With r2SCAN, we obtain for MgSbSe2I in #12 (remark: without LO-TO splitting) a highest-frequency Γ mode without LO–TO splitting of 260 cm-1.

With MACE-MPA-0 (machine-learned potential), we obtain for Mn3CoSn8 in #89 (remark: without LO-TO splitting) a highest-frequency Γ mode without LO–TO splitting of 176 cm-1.

With HSE06, we obtain for Ba2PdAuP2 in #187 (at p = 6 GPa) (remark: without LO-TO splitting) a highest-frequency Γ mode without LO–TO splitting of 283 cm-1.

Calculations on RhAl3 in Pm-3n with PET-OMat-S (machine-learned potential) yield a V/N of 14.8 Å³/atom.

With BEEF-vdW, we obtain for MgAuGa in #216 a V/N of 21.2 Å³/atom. Measurements on MgAuGa (P-62m) find a volume of 17.62 Å³/atom (296 K, diffraction).

Calculations on V2MoTe6 in #12 (uniaxial strain ε = -1.5% along [010]) with r2SCAN (remark: doubtful) yield a N(E) within ~0.2 eV of EF of 0.359 states/eV per atom.

Calculations on marcasite-type CuSe2 with PBEsol+DMFT yield a maximum long-time d-shell magnetic moment in the paramagnetic phase of 0.017 Bohr magnetons, a maximum short-time (τ = 0) d-shell moment of 0.434 Bohr magnetons and a quasiparticle mass enhancement of 1.009.

With r2SCAN, we obtain for YCo2B2 in I4/mmm a mass per unit volume of 6.455 g/cm3, an average nearest-neighbour interatomic distance of 2.163 angstrom, a unit-cell edge length a of 3.531 angstrom, a c lattice constant of 9.424 angstrom and a mean distance d_avg of the 16 nearest atoms from the Y site of 2.918 angstrom. Measurements on it find a = 3.561 Å (298 K).